Simulation summary

compound	symmetry	method	volume [Å^3/atom]	observed
Zn2SrP2	P-3m1, no. 164	PBE	20.8	-
Ba3TiS5	I4/mcm	r2SCAN	27.9	volume = 27.40 Å³/atom (diffraction)